Simulation summary

According to PBE, EuPdPtAs$_2$ (P4/nmm) ((001) biaxial strain, ε = -3%) has a maximum site-projected spin moment of 6.493 μ_B, a strain energy of 8.002 meV/atom and a mean in-plane stress σ$_∥$ (positive = tensile) of -1.486 GPa.
According to LAK, ordered Sn$_{0.25}$Ge$_{0.75}$O$_2$ (Immm) has a hole effective mass (harmonic mean over directions) of 1.366 m_e.
According to MACE-MPA-0 (machine-learned potential), TaNi$_2$ (I4/mmm) has a volume per atom of 13.4 Å³/atom. In the lab, TaNi2 (I4/mmm) shows a volume of 13.23 Å³/atom (diffraction).
According to PBE, SrGaSiH (P3m1) has a mass per unit volume of 4.076 g cm⁻³, a mean distance to the closest neighbouring atom of 2.122 Å, a length of lattice vector a of 4.192 Å, a c lattice constant of 4.992 Å and a ⟨d$_{NN}$⟩ (Si site, 3-fold coordination) of 2.476 Å. In experiments on SrGaSiH (P3m1), a = 4.188, c = 5.003 Å (diffraction).
According to PBEsol, NaNO$_3$ (sodium nitrate) (R3m) has a volume per atom of 12.1 Å³/atom. In the lab, NaNO3 (R-3c) shows a volume of 12.50 Å³/atom (diffraction).
At the HSE06@PBE level, trigonal GST-225 (+1.2% [0001]/[1-100] shear strain) shows a calculated band gap E$_g$ of 0.44 eV. Experiment gives unstrained Ge2Sb2Te5 (hexagonal, P-3m1) an optical gap of 0.5 eV.
According to PET-MAD-S 1.6 (machine-learned potential), HfSiO4 (F-43m) has a volume per atom of 22.9 Å³/atom. In experiments on HfSiO4 (I41/amd), the volume is 10.73 Å³/atom (diffraction).
According to HSE06, the barium strontium hafnium oxide BaSrHf₂O₆ (#123) (-2% uniaxial strain along [010]) has a calculated band gap E$_g$ of 5.08 eV.
According to PBE, Cu3Sn (Pmmn) has a volume per atom of 14.7 Å³/atom. Experiment gives Cu3Sn (Pmmn) a volume of 14.05 Å³/atom (diffraction).
According to PET-OMAD-S (machine-learned potential), Bi$_2$O$_2$Se (bismuth oxyselenide) (I4/mmm) (-4.5% [001] uniaxial strain, lateral dimensions fixed) (remark: without LO-TO splitting) has a maximum zone-center phonon frequency (no LO-TO splitting) of 424 cm^-1.
At the EAM (force field) level, NiAl$_9$ (P-6m2) shows a minimum optical phonon frequency ω$_{min}$ at the Γ point (imaginary modes negative) of 32.55 cm^-1.
According to PBE+D3(BJ), gray As (R-3m) has an energy per atom referenced to the Pm-3m structure of -78.34 meV/atom.
According to PBE, ZrMoCS (P3m1) (ordered P3m1 structure with 50% unlike-atom pairs) has a DOS within ~0.4 eV of E$_F$ of 0.518 states/eV per atom.
According to revPBE, FeCoPtNi (Pmmm) (+1.8% shear strain between [001] and [010]) has a net magnetic moment μ of 1.44 Bohr magnetons per atom. In the lab, unstrained FeCoPtNi (alloy, Fm-3m) shows a saturation moment per atom of 1.452 μB (50 K, isothermal magnetization).
According to PBEsol, ordered Ge$_{0.25}$Si$_{0.75}$O$_2$ (P3) has a length of lattice vector a of 5.083 Å, a c lattice constant of 8.753 Å, a mass per unit volume of 2.416 g cm⁻³ and a mean distance to the closest neighbouring atom of 1.626 Å.
According to LDA, B$_3$SbN$_2$As$_2$ (P3m1) has a volume per atom of 12.5 Å³/atom.